In the lab, CdSe0.6Te0.4 (hexagonal, P63mc) shows a band gap of 1.55 eV (film, optical absorption). Within hybrid DFT (HSE06), orthorhombic ordered CdSe0.6Te0.4 (space group Imm2) (-1.6% (010) biaxial strain) is found to have a calculated min. direct gap of 1.274 eV, an E_strain of 3.687 meV per atom and an average in-plane stress (σ_xx + σ_yy)/2 (tensile > 0) of -1.175 GPa.

Sr2Mn2OTe2F2 (space group I4/mmm) (-1.5% uniaxial strain along [110], other dimensions held) was studied in sX-LDA, where its calculated min. direct gap equals 2.778 eV and its highest spin magnetic moment among all atomic sites equals 4.657 μ_B.

Within hybrid DFT (HSE06), Ba2TlTaO6 (space group Fm-3m) (+1.6% uniaxial strain along [001], other dimensions held) is found to have a calculated min. direct gap of 4.099 eV, an E_strain of 2.609 meV per atom and a uniaxial stress σ (positive in tension) of 3.405 GPa.

Within hybrid DFT (HSE06), HfSn3S6Se2 (space group R-3m) is found to have a calculated min. direct gap of 1.448 eV.

monoclinic Li2Tl2STe3 (space group C2) (biaxially strained by +1% in the (001) plane, cell otherwise fixed) was studied in hybrid DFT (HSE06), where its calculated min. direct gap equals 1.326 eV, its E_strain equals 1.195 meV per atom and its average in-plane stress (σ_xx + σ_yy)/2 (tensile > 0) equals 0.606 GPa.

Within SCAN, trigonal YAlN2 (space group P3m1) is found to have a calculated min. direct gap of 2.898 eV.

HgCN2 (space group R-3m) (on the lattice of CdCN2) was studied in hybrid DFT (HSE06), where its calculated min. direct gap equals 2.407 eV.

Sr2OTe (space group P4/nmm) was studied in CAM-B3LYP, where its calculated min. direct gap equals 5.639 eV.

When BN (hexagonal (layered), P63/mmc) is measured, the smallest direct gap is 6.42 eV (film, 300 K, photocurrent excitation spectroscopy). w-boron nitride (space group P63mc) (ε_[11-20] = -1.2%, uniaxial) was studied in DD-r2SCANH, where its calculated min. direct gap equals 10.83 eV.

Within DFT (r2SCAN), rhombohedral CaCd2ZnTe4 (space group R3m) is found to have a calculated min. direct gap of 1.430 eV.

K2Na2TiTe4 (space group C222) was studied in r2SCANh, where its calculated min. direct gap equals 2.209 eV.

Al3P2As (space group P3m1) was studied in PBEsol+D3, where its calculated min. direct gap equals 2.363 eV.

triclinic Cd2SiGePAs3 (space group P1) (constrained to the Zn2SiGePAs3 lattice) was studied in DFT-PBEsol, where its calculated min. direct gap equals 1.158 eV.

trigonal LiTlZrF6 (space group P312) (biaxially strained by +3% in the (0001) plane, cell otherwise fixed) was studied in DFT (r2SCAN), where its calculated min. direct gap equals 6.267 eV.

As measured, MgO2 (Pa-3) has an optical gap of 4.41 eV (nanostructure, UV-Vis absorption). Within HISS, cubic MgO2 (magnesium peroxide) (space group Pa-3) is found to have a calculated min. direct gap of 8.136 eV.

Within GW (G₀W₀@HSE06), rhombohedral Na2PbCdCl6 (space group R3) (ε_[1-100] = +1%, uniaxial) is found to have a calculated min. direct gap of 6.123 eV.